Computed values

At the MACE-MPA-0+D3(BJ) (machine-learned potential) level, CaMg2PBi (P3m1) (biaxially strained by +3.6% in the (11-20) plane) shows an average volume per atom of 25.6 Å3/atom.

According to PBE, KNaZn2F6 (Fm-3m) (uniaxially strained by -1.5% along [001]) has an average volume per atom of 13.7 Å3/atom.

At the PBE level, NaLiClBr (R3m) (uniaxially strained by -0.75% along [0001]) shows an average volume per atom of 21.9 Å3/atom.

According to MACE-MPA-0 (machine-learned potential), Ba3Ti2SnO9 (Cmmm) (-3% biaxial strain in the (001) plane) has an average volume per atom of 13.1 Å3/atom.

According to PBE+D3(BJ), KCu3O2 (R-3m) (external pressure of 2.5 GPa) has an average volume per atom of 15.9 Å3/atom.

According to PBEsol, cubic potassium cadmium fluoride has an average volume per atom of 17.0 Å3/atom. Measurements on KCdF3 (Pnma) find a volume of 16.13 Å³/atom (diffraction).

According to SevenNet-0 (machine-learned potential), CdZn2In2O6 (R3m) has an average volume per atom of 14.0 Å3/atom.

According to PET-OMat-S (machine-learned potential), fluorite ruthenium oxide (external pressure of 6 GPa) has an average volume per atom of 9.2 Å3/atom. When RuO2 (P42/mnm) at ambient pressure is measured, the volume is 10.46 Å³/atom (diffraction).

According to PBEsol, BaSrZr2O6 (Pmm2) (uniaxially strained by +3% along [001]) has an average volume per atom of 14.6 Å3/atom.

According to PBE, CsCl-type rubidium bromide (Pm-3m) has an average volume per atom of 36.5 Å3/atom. In the lab, RbBr (Fm-3m) shows a volume of 40.65 Å³/atom (diffraction).

According to PET-MAD-S 1.6 (machine-learned potential), ZrTi2Nb2N5 (R3m) (uniaxially strained by -3.6% along [0001]) has an average volume per atom of 10.5 Å3/atom.

At the SevenNet-l3i5 (machine-learned potential) level, AuGaSSe (R3m) shows an average volume per atom of 19.4 Å3/atom.

According to PBEsol, InAs (P63/mmc) has an average volume per atom of 22.9 Å3/atom. In experiments on InAs (F-43m), the volume is 27.79 Å³/atom (diffraction).

At the Stillinger-Weber (force field) level, ordered CdTe0.25S0.75 (P-43m) shows an average volume per atom of 27.0 Å3/atom.

According to MACE-MPA-0 (machine-learned potential), α-cadmium(II) sulfate has an average volume per atom of 12.8 Å3/atom. In the lab, it shows a volume of 12.12 Å³/atom (diffraction).

According to PBEsol, GeSb2Te4 (R-3m) (-1% biaxial strain in the (0001) plane) has an average volume per atom of 28.6 Å3/atom.